Calculated properties

AlIn2SbAs2 in No. 156 / MACE-MPA-0 (machine-learned potential) / average volume per atom 29 Å^3/atom
Pb2AlCo2 in No. 164 / PBE+rVV10L / N(E) within ~0.2 eV of EF 0.846 states/eV per atom
SiO2 in No. 1, Ga atom occupying a Si lattice site (site 1 of 4), substitution level 1/8 / HSE06@PBE / calculated largest spacing between adjacent energy levels near the Fermi level 6.238 eV / calculated gap between the highest occupied and lowest unoccupied levels 0.558 eV / total spin magnetic moment of the cell 1 Bohr magnetons / maximum atom-resolved spin moment 0.155 Bohr magnetons [experimental value: undoped SiO2 (phase not stated): band gap = 9.0 eV (300 K)]
ZnCdSe2(11-20) surface in No. 156, 6.1 Å thick layer / DFT (LDA) / mean nearest-neighbor separation 2.419 Å / vertical distance between the film's topmost and bottommost nuclei 4.558 Å / closest atom–atom distance 2.344 Å
AgW4 in No. 69 / EAM (force field) / Voigt–Reuss–Hill shear modulus 104.7 GPa / Young's modulus (Voigt–Reuss–Hill average) 274.0 GPa
ZrGeO4 in No. 125, In atom occupying a Ge lattice site, substitution level 1/4 / DFT-PBEsol / total spin magnetic moment of the cell 1 Bohr magnetons / maximum atom-resolved spin moment 0.093 Bohr magnetons
AlGaP2(110) surface in No. 122, 7.7 Å thick layer / DFT-PBE / E_vac − E_CBM 4.3 eV
hexagonal LiO in P63/mmc, neutral O vacancy, 32-atom cell / DFT-PBE / calculated largest spacing between adjacent energy levels near the Fermi level 2.223 eV / calculated gap between the highest occupied and lowest unoccupied levels 2.223 eV [experimental value: undoped LiO (P63/mmc): optical gap = 3.0 eV (powder, 295 K, UV/Vis diffuse reflectance)]
MgInGaO4 in Imma / SevenNet-l3i5 (machine-learned potential) / bulk modulus 143 GPa
Al4Se3S in No. 156 / PBE+D3(BJ) / length of lattice vector a 3.690 Å / c lattice constant 16.11 Å
Al3GaMg2O8 in No. 166 / SevenNet-0 (machine-learned potential) / E_f -2.8 eV atom⁻¹
monoclinic AlGaO3(001) surface in No. 12, 11.1 Å thick layer / HSE06@PBE / ionisation energy 8.0 eV
rock-salt PbSe(001) surface, 15.4 Å thick layer / revPBE / ionisation energy 4.3 eV
CoRh(11-20) surface in No. 187, 3.9 Å thick layer / DFT-PBEsol / mean nearest-neighbor separation 2.377 Å / vertical distance between the film's topmost and bottommost nuclei 2.551 Å / closest atom–atom distance 2.211 Å
BiSc2LaO6 in No. 146 / DFT-PBE (remark: doubtful: it includes the strain energy of another functional's geometry) / E_f -2.9 eV atom⁻¹
CdS(10-10) surface in No. 194, 13.2 Å thick layer / HSE06@PBE / E_vac − E_CBM 5.0 eV [experimental value: CdS (P63mc): electron affinity = 4.5 eV]
NbTa3N4O4 in No. 8, C atom occupying a N lattice site (next to 1 Nb and 1 Ta), dopant: C, 12.5% / DFT-r2SCAN / total spin magnetic moment of the cell 1 Bohr magnetons / maximum atom-resolved spin moment 0.359 Bohr magnetons
TaSiCSn in No. 25, neutral Ta vacancy, 32-atom supercell, referenced to the pure elements / DFT-PBE / formation enthalpy 0.7 eV
Pd2GeSi in Pmn21, (100) surface, 7.0 Å film / DFT (LDA) (remark: doubtful: it includes the strain energy of another functional's geometry) / surface energy per unit area 1.5 J/m2
Ti3NbN4 in R-3m / DFT-PBE / N(E) within ~0.4 eV of EF 0.393 states/eV per atom
zinc-blende SiGe(110) surface, H-terminated 7.9 Å slab / DFT-r2SCAN / E_vac − E_CBM 3.2 eV
Pd, (311) film, about 10 Å thick, with Cu for the outermost Pd / DFT (LDA) / work function φ 5.2 eV
Zr3Hf in No. 194 / DFT-PBEsol / E_f 0.0 eV atom⁻¹
Cu3Au-type LiAu3(111) surface, 11.5 Å thick layer / PW91 (remark: doubtful: it includes the strain energy of another functional's geometry) / surface energy per unit area 0.7 J/m2